Calculated properties

D019 WCo$_{3}$ (space group P6$_{3}$/mmc, #194) by EAM (force field) (remark: without LO-TO splitting) => highest phonon wavenumber at q = 0 (without LO–TO splitting) 297 cm⁻¹
Sc2InGaO6 (space group P-3m1), at 1.5 GPa by r2SCAN => wavenumber of the lowest-lying optical phonon at the Brillouin zone centre (negative if imaginary) 66.94 cm⁻¹
Sc2MgS4 (space group R3m) by HSE06 => ΔH$_{f}$ -1.8 eV/atom
zinc-blende ZnS, -1% biaxial strain in the (110) plane by GLLB-SC => calculated E$_{gap}$ 3.7 eV; vs expt.: unstrained ZnS (zincblende, F-43m): band gap = 3.8 eV (direct)
BaMnGa$_{2}$Ge (space group P4/mmm, #123), +1.2% biaxial strain in the (100) plane by PBEsol => near-Fermi-level density of states (DOS, window half-width ≈ 0.2 eV) 0.421 states/eV per atom, ΔE vs. the undeformed cell 4.050 meV atom⁻¹, mean in-plane normal stress in the tension-positive convention 2.570 GPa
BaAl$_{2}$TiO$_{6}$ (space group R$\bar{3}$, #148) by r2SCAN => calculated E$_{gap}$ 3.8 eV
RuIr$_{3}$ (space group Pm$\bar{3}$m, #221) by WC (remark: doubtful: it includes the strain energy of another functional's geometry) => ΔE (vs. I4/mmm phase) -1.00 meV atom⁻¹
SrSi (space group R$\bar{3}$m, #166), on the lattice of SrAl by optB88-vdW => calculated E$_{gap}$ 0.0 eV
HfZr$_{2}$Au (space group P4/mmm, #123) by HISS => wavenumber of the lowest-lying optical phonon at the Brillouin zone centre (negative if imaginary) 76.29 cm⁻¹
Mg$_{2}$LaAs$_{2}$ (space group P$\bar{3}$m1, #164) by PBEsol => lattice constant a 4.357 Å, unit-cell edge length c 7.165 Å, density 4.755 g/cm^3, average nearest-neighbor distance ⟨d$_{NN}$⟩ 2.730 Å
VPt (space group P4/mmm, #123) by optB86b-vdW => wavenumber of the lowest-lying optical phonon at the Brillouin zone centre (negative if imaginary) 170.1 cm⁻¹
ordered In$_{0.5}$Ga$_{0.5}$As$_{0.5}$Sb$_{0.5}$ (space group Pmm2, #25), -4.5% uniaxial strain along [100] by LDA => wavenumber of the lowest-lying optical phonon at the Brillouin zone centre (negative if imaginary) 30.08 cm⁻¹
Rb$_{2}$AgAlBr$_{6}$ (space group Fm$\bar{3}$m, #225) by r2SCAN => average volume per atom 31 Å^3/atom
PbHg$_{3}$ZnS$_{5}$ (space group R3m, #160) by MS1 => ΔH$_{f}$ -0.3 eV/atom
alpha-cristobalite SiO$_{2}$ (space group P4$_{1}$2$_{1}$2, #92), +2% uniaxial strain along [001] by r2SCAN => ΔE vs. the undeformed cell 0.785 meV atom⁻¹, σ$_{uniaxial}$ (tensile > 0) 0.878 GPa
Sc$_{2}$Ru$_{2}$Al (space group Immm, #71), -0.8% biaxial strain in the (001) plane by PBEsol => near-Fermi-level density of states (DOS, window half-width ≈ 0.2 eV) 0.718 states/eV per atom, ΔE vs. the undeformed cell 1.981 meV atom⁻¹, mean in-plane normal stress in the tension-positive convention -2.210 GPa
Zr$_{4}$Sc$_{2}$C$_{3}$ (space group C2/m, #12) by BEEF-vdW => average volume per atom 17 Å^3/atom
Al6P2As3Sb (space group P-4m2) by PET-OMAD-S+D3(BJ) (machine-learned potential) (remark: without LO-TO splitting) => highest phonon wavenumber at q = 0 (without LO–TO splitting) 446 cm⁻¹
KSrRhF$_{6}$ (space group P312, #149), +1.5% biaxial strain in the (11-20) plane by PBEsol => ΔE vs. the undeformed cell 1.332 meV atom⁻¹, mean in-plane normal stress in the tension-positive convention 0.865 GPa
MnFe2Si (space group Fm-3m), +0.75% uniaxial strain along [001] by PBEsol+DMFT => largest lasting magnetic moment of any d shell in the paramagnetic regime 2.661 Bohr magnetons, instantaneous d-shell moment (maximum over sites) 3.007 Bohr magnetons
VTe$_{2}$ (space group P$\bar{6}$m2, #187), +2% biaxial strain in the (0001) plane by rev-vdW-DF2+U+SOC => largest on-site spin moment 1.745 Bohr magnetons, maximum absolute m$_{orb}$ over all atomic sites 0.115 Bohr magnetons
CdHg2ZnS4 (space group Cm) by HSE06 => wavenumber of the lowest-lying optical phonon at the Brillouin zone centre (negative if imaginary) 27.33 cm⁻¹
SiSe$_{2}$ (space group P6$_{3}$mc, #186) by rVV10 => average volume per atom 22 Å^3/atom; vs expt.: SiSe2 (Ibam): volume = 28.25 Å³/atom (diffraction)
PbTiF$_{6}$ (space group Fm$\bar{3}$m, #225) by HISS => calculated E$_{gap}$ 6.0 eV